Formula	Space group	System	Method	Remark	Volume [Å³ per atom]	measured
Pb$_{2}$AcNaSe$_{4}$	I4/mmm	-	r2SCAN meta-GGA	-	30	-
TeSe$_{2}$	C2	under an applied pressure of 2 GPa	PET-OMat-S+D3(BJ) (machine-learned potential)	-	25	-
MoWSiGe$_{3}$	Cm	uniaxial [100] strain of +0.5%	HSE06 hybrid DFT	-	15	-
InAlPSb	Cm	-	SevenNet-l3i5 (machine-learned potential)	-	28	-
Ta5Mo	P4/mmm	-	r2SCAN+SOC	-	18	-
Zr6PtIn	Pm-3	-	HSE06 hybrid DFT	-	21	-
LiSi2As3	Imm2	-	r2SCAN-L	-	22	-
Sn$_{2}$Ge$_{2}$S$_{3}$Se	Cm	(001)-plane biaxial strain: -1%	r2SCAN meta-GGA	doubtful: it relaxed to a cell whose proportions differ from the given one's by over 8%	24	-
MgCa$_{2}$F$_{6}$	I4/mmm	-	PBEsol+D3(BJ)	-	12	-
ZrSSe	Pnma	-	r2SCAN meta-GGA	-	22	-
MoTiTa$_{2}$Si$_{4}$	Pmm2	-	OFR2	-	15	-
AlLi$_{2}$F$_{5}$	P4/mmm	-	HSE06 hybrid DFT	-	12	-
Sb$_{2}$AsS$_{2}$	C2/m	-	DFT-LDA	-	23	volume 24.04 Å³/atom (diffraction)
NaK$_{2}$RbBr$_{4}$	P2/m	-	DFT (PBEsol)	-	34	-
MgBaH$_{2}$O$_{2}$At$_{2}$	Cm	-	PET-MAD-S 1.6+D3(BJ) (machine-learned potential)	doubtful: it relaxed to a cell whose proportions differ from the given one's by over 8%	24	-
GaIn$_{3}$Se$_{2}$S$_{2}$	Cm	under an applied pressure of 1.5 GPa	PET-OMAD-S+D3(BJ) (machine-learned potential)	doubtful: it relaxed to a cell whose proportions differ from the given one's by over 8%	21	-
AgF (silver(I) fluoride)	P6$_{3}$/mmc	-	WC	-	14	AgF (Fm-3m): volume 14.89 Å³/atom (diffraction)
FeRh3Ga2	P4/mmm	-	DFT (PBEsol)	-	13	-
ZrPd8	I4/mmm	-	HSE06 hybrid DFT	-	15	-
Ru3ZnAl4	Pmmm	-	r2SCAN+SOC	-	13	-
GaS (gallium(II) sulfide)	R$\bar{3}$m	-	PET-OMat-S+D3(BJ) (machine-learned potential)	-	21	GaS (P63/mmc): volume 21.57 Å³/atom (diffraction)
AlN (aluminum nitride)	P4$_{2}$/mnm	(110)-plane biaxial strain: -1%	DFT (PBEsol)	-	11	unstrained AlN (P63mc): volume 10.43 Å³/atom (diffraction)
TiNbMoPt	F-43m	-	SevenNet-l3i5 (machine-learned potential)	-	16	-
In4N2PAs	I-4	-1.5% biaxial strain in the (001) plane	HSE06 hybrid DFT	-	20	-
TiCsO$_{6}$Cl	P312	(0001)-plane biaxial strain: +2.4%	r2SCAN-L	-	16	-
PdNiMnO$_{6}$	P312	-	SCAN+rVV10	-	10	-
Be5S4Te	I-4m2	-	DFT (PBEsol)	-	16	-
Cd$_{6}$SeTe$_{5}$	P$\bar{4}$m2	-	WC	-	33	-
pyrite-type silicon dioxide	-	-	HSE06 hybrid DFT	-	7	SiO2 (P3121): volume 12.58 Å³/atom (diffraction)
SrBa$_{3}$Ge$_{2}$Te$_{8}$	Pm	-	DFT (PBEsol)	-	36	-
NiIrSi$_{4}$	R$\bar{3}$m	-	DFT-LDA	-	14	-
COS (carbon oxysulfide)	R3m	under an applied pressure of 1.5 GPa	rVV10	-	18	-